{"compound": "GeMn2O4", "space_group": "Fd-3m, cubic", "method": "DFT (PBE)", "remark": "not the ground state", "magnetization M [Bohr magnetons per atom]": 1.4}
{"compound": "BaSr2Co3O6", "space_group": "C2, monoclinic", "method": "revPBE", "magnetization M [Bohr magnetons per atom]": 0.8}
{"compound": "HfTi2VO8", "space_group": "P-4m2, tetragonal", "method": "vdW-DF2", "magnetization M [Bohr magnetons per atom]": 0.1}
{"compound": "AgInV2O6", "space_group": "P4/mmm, tetragonal", "system": "external pressure of 8 GPa", "method": "DFT (PBE)", "remark": "doubtful", "magnetization M [Bohr magnetons per atom]": 0.0}
{"compound": "wolframite NiWO4", "system": "ε_[100] = +2%, uniaxial", "method": "BLYP", "remark": "not the ground state", "magnetization M [Bohr magnetons per atom]": 0.3}
{"compound": "MnTe2", "space_group": "Pa-3, cubic", "method": "r2SCAN meta-GGA", "magnetization M [Bohr magnetons per atom]": 1.7}
{"compound": "NbVO4", "space_group": "Pmn21, orthorhombic", "system": "ε_[010] = +0.75%, uniaxial", "method": "DFT (PBEsol)", "magnetization M [Bohr magnetons per atom]": 0.3}
{"compound": "Fe3Co3Si2", "space_group": "R3m, rhombohedral", "measured": "Fe1.5Co1.5Si (alloy, Fm-3m): saturation moment per atom = 1.405 μB (1.8 K, SQUID magnetometry)", "method": "DFT (PBEsol)", "magnetization M [Bohr magnetons per atom]": 1.3}
{"compound": "NiSn3O2F10", "space_group": "C2/m, monoclinic", "method": "r2SCAN meta-GGA", "magnetization M [Bohr magnetons per atom]": 0.1}
{"compound": "KCrF3", "space_group": "C2/m", "method": "DFT (PBE)", "magnetization M [Bohr magnetons per atom]": 0.8}
{"compound": "TiCrO4", "space_group": "Pmn21, orthorhombic", "system": "+0.75% [010]/[001] shear strain", "method": "HSE06 hybrid DFT", "magnetization M [Bohr magnetons per atom]": 0.3}
{"compound": "Ag2Cr3SbO8", "space_group": "R-3m", "method": "PBE+U", "magnetization M [Bohr magnetons per atom]": 0.0}
{"compound": "Ta2RuFe", "space_group": "P4/mmm, tetragonal", "method": "DFT (PBEsol)", "magnetization M [Bohr magnetons per atom]": 0.3}
{"compound": "MnFe2Pd2Ni7", "space_group": "Pmm2, orthorhombic", "system": "ε_[010] = -1.6%, uniaxial", "method": "DFT (PBE)", "magnetization M [Bohr magnetons per atom]": 1.2}
{"compound": "WNbCrN3", "space_group": "R32, rhombohedral", "method": "DFT (PBEsol)", "magnetization M [Bohr magnetons per atom]": 0.2}
{"compound": "Fe7O8", "space_group": "R-3m, rhombohedral", "system": "ε_[0001] = -4.5%, uniaxial", "method": "DFT-LDA", "magnetization M [Bohr magnetons per atom]": 0.3}
{"compound": "Mn2Ni4ZnGe", "space_group": "C2/m", "system": "-1.2% uniaxial strain along [001]", "method": "DFT (PBEsol)", "magnetization M [Bohr magnetons per atom]": 1.0}
{"compound": "L12 MnNi3", "space_group": "Pm-3m, cubic", "measured": "saturation moment per atom = 1.1 μB (Cu3Au(L1_2) type, ordered, extrapolated to 0 K, highest reported value)", "method": "r2SCAN+rVV10", "magnetization M [Bohr magnetons per atom]": 1.4}
{"compound": "Cd3ZnCrO6", "space_group": "Cc, monoclinic", "method": "r2SCAN meta-GGA", "magnetization M [Bohr magnetons per atom]": 0.2}
{"compound": "MnFe2Co", "space_group": "Pmmm, orthorhombic", "method": "DFT (PBEsol)", "magnetization M [Bohr magnetons per atom]": 2.0}
{"compound": "NaCl-type ErSb", "method": "revPBE", "magnetization M [Bohr magnetons per atom]": 1.3}
{"compound": "MnS2", "space_group": "Fd-3m, cubic", "system": "spins antiparallel between neighbouring (001) planes", "method": "DFT (PBE)", "magnetization M [Bohr magnetons per atom]": 0.0}
{"compound": "FeAu2Cu", "space_group": "C2/m, monoclinic", "system": "external pressure of 3 GPa", "method": "revPBE", "magnetization M [Bohr magnetons per atom]": 0.7}
{"compound": "rock-salt CrN", "method": "DFT (PBEsol)", "remark": "not the ground state", "magnetization M [Bohr magnetons per atom]": 0.9}
{"compound": "MnFePd6", "space_group": "P4/mmm", "method": "DFT (PBE)", "magnetization M [Bohr magnetons per atom]": 1.1}
{"compound": "Re2S3Te", "space_group": "P3m1", "system": "on the lattice of W2S3Te", "method": "DFT (PBE)", "magnetization M [Bohr magnetons per atom]": 0.1}
{"compound": "Ca2MgOsO6", "space_group": "Fm-3m, cubic", "method": "r2SCAN meta-GGA", "magnetization M [Bohr magnetons per atom]": 0.2}
{"compound": "CrPtO2", "space_group": "C2/m, monoclinic", "system": "(010) in-plane biaxial strain of +2%", "method": "DFT (PBEsol)", "magnetization M [Bohr magnetons per atom]": 0.0}
{"compound": "CrTiCN", "space_group": "Cm", "system": "+1.2% biaxial strain in the (001) plane", "method": "DFT-LDA", "magnetization M [Bohr magnetons per atom]": 0.0}
{"compound": "LuMnNi4In2", "space_group": "R-3m", "method": "DFT (PBE)", "magnetization M [Bohr magnetons per atom]": 0.5}
{"compound": "tau-AlMn", "space_group": "P4/mmm, tetragonal", "method": "DFT (PBEsol)", "magnetization M [Bohr magnetons per atom]": 1.2}
{"compound": "B2 TiAu", "space_group": "Pm-3m, cubic", "method": "DFT (PBEsol)", "magnetization M [Bohr magnetons per atom]": 0.4}